Calculated properties

crystal, symmetry, system, functional, remark, result, experimental value
orthorhombic SbBN2, "Pmmn, orthorhombic", -, MS2, -, density of states within about 0.2 eV of the Fermi level 0.227 states/eV per atom, -
tetragonal Lu2YAlO6, "I4/m, tetragonal", on the lattice of Lu2ScAlO6, DFT-PBEsol, -, mean electron effective mass 0.55 m_e, -
trigonal GeSi2, "P-3m1, trigonal", -, DFT-PBEsol, -, volume 21 Å³/atom, -
cubic CsRbPtI6, "F-43m, cubic", -, MACE-MPA-0 (machine-learned potential), -, volume 45 Å³/atom, -
trigonal tellurium, "P3_121, trigonal", -, DFT-r2SCAN, -, calculated band gap 0.5 eV, band gap 0.34 eV (300 K)
trigonal NbPtS4, "P-3m1, trigonal", -, DFT (LDA), -, volume 18 Å³/atom, -
Heusler MnNi2Al, -, -, DFT-PBE, -, calculated band gap 0.0 eV, -
beta-quartz germanium(IV) oxide, "P6_222, hexagonal", at 4 GPa, MS2, -, mean electron effective mass 0.39 m_e, -
rhombohedral PbSnP2, "R3m, rhombohedral", -, PBE+D3(BJ), -, volume 30 Å³/atom, -
Cd2Hg2Cl3I5, Pmm2, +1% biaxial strain in the (001) plane, PET-OMAD-S+D3(BJ) (machine-learned potential), doubtful: it relaxed to a cell whose proportions differ from the given one's by over 8%, "energy relative to the unstrained cell 0.214 meV/atom; mean in-plane stress, positive in tension 0.106 GPa", -
monoclinic K2Sn2Se5, "C2/c, monoclinic", -1% biaxial strain in the (010) plane, DFT-PBEsol, -, volume 30 Å³/atom, -
Sm6Co2Al, Immm, -, DFT-PBE, -, formation energy -0.2 eV/atom, -
trigonal VSn2S3Se3, "P3m1, trigonal", -3.6% uniaxial strain along [1-100], DFT (LDA), -, net magnetic moment 0.1 μB/atom, -
tetragonal ordered Cd0.5Hg0.5Br2, "P-4m2, tetragonal", -1% biaxial strain in the (001) plane, PBE+D3(BJ), -, strain normal to the (001) plane 1.604 %, -
orthorhombic ordered Na0.5Li0.5AuGe, "Imm2, orthorhombic", -, DFT-r2SCAN, -, volume 19 Å³/atom, -
monoclinic zinc germanium dinitride, "P2_1/c, monoclinic", -1% uniaxial strain along [100], DFT-PBE, -, lattice constant a 5.499 Å; lattice constant b 6.473 Å; lattice constant c 5.538 Å; density 5.596 g/cm³; mean distance to the nearest neighbour 1.909 Å; shortest distance from Zn to its first shell of neighbours 2.002 Å, -
orthorhombic CdZnPbO4, "Pmma, orthorhombic", -, DFT-r2SCAN, -, lowest optical phonon at the zone centre (negative if imaginary) 49.59 cm⁻¹, -
MoFeIn, I4mm, -, RPBE, -, net magnetic moment 0.5 μB/atom, -
h-boron nitride, "P6_3/mmc, hexagonal", -, DFT-HSE06, -, calculated smallest direct gap 4.884 eV, "BN (hexagonal (h-BN), P63/mmc): smallest direct gap 6.4 eV (film, 300 K, photocurrent spectroscopy)"
cubic indium mononitride, -, -, DFT-r2SCAN, -, volume 16 Å³/atom, InN (P63mc): volume 15.39 Å³/atom (diffraction)
rock-salt zirconium(III) nitride, -, -, DFT-PBE, -, density of states within about 0.2 eV of the Fermi level 0.339 states/eV per atom; mean Fermi velocity 10.06 10⁵ m/s; shear modulus (Hill average) 150.5 GPa; Young's modulus (Hill average) 376.0 GPa; elastic constant C11 533.4 GPa; elastic constant C12 107.7 GPa, "shear modulus 159 GPa (NaCl type), Young's modulus 340 GPa (sound velocity), C11 471 GPa (295 K, neutron scattering), C12 88 GPa (295 K, neutron scattering)"
orthorhombic ordered Ta0.5Nb0.5MoS4, "Imm2, orthorhombic", -, DFT-r2SCAN, doubtful, density of states within about 0.4 eV of the Fermi level 0.331 states/eV per atom, -
Bi5SbSe4Te5, Cm, -1.2% biaxial strain in the (001) plane, GFN1-xTB (tight binding), -, volume 28 Å³/atom, -
cubic dimagnesium silicide, "Fm-3m, cubic", -, HSEsol, -, calculated band gap 0.5 eV, "band gap 0.77 eV (antifluorite, 0 K)"
WMoO6, -, "sheet, +1% biaxial strain in its plane", DFT (LDA), doubtful, electron affinity 8.9 eV, -
monoclinic TiFeTe4, "P2/m, monoclinic", -, r2SCAN+rVV10, doubtful: it includes the strain energy of another functional's geometry, formation energy -0.4 eV/atom, -
rhombohedral ordered Mg3Sb1.5As0.5, "R-3m, rhombohedral", at 3 GPa, DFT-r2SCAN, -, volume 26 Å³/atom, -
Sr2Hg2CTe, P-6, -, MACE-MPA-0 (machine-learned potential), -, lowest optical phonon at the zone centre (negative if imaginary) -134.6 cm⁻¹, -
orthorhombic Ba3Al2Si2, "Immm, orthorhombic", "+3% biaxial strain in the (100) plane, other dimensions held", MS2, -, density of states within about 0.2 eV of the Fermi level 0.407 states/eV per atom, -
B1 rubidium fluoride, -, -1% biaxial strain in the (110) plane, DFT-PBE, -, lowest optical phonon at the zone centre (negative if imaginary) 131.8 cm⁻¹, -
trigonal ordered ZrS0.5Se1.5, "P3m1, trigonal", -, PBE+D3(BJ), -, volume 24 Å³/atom, -
tetragonal AuBi3, "P4/mmm, tetragonal", at 1 GPa, DFT-PBEsol, -, lattice constant a 3.133 Å; lattice constant c 12.07 Å; density 11.55 g/cm³; mean distance to the nearest neighbour 2.848 Å; shortest distance from Bi to its first shell of neighbours 2.752 Å; longest distance from Bi to its first shell of neighbours 3.282 Å, -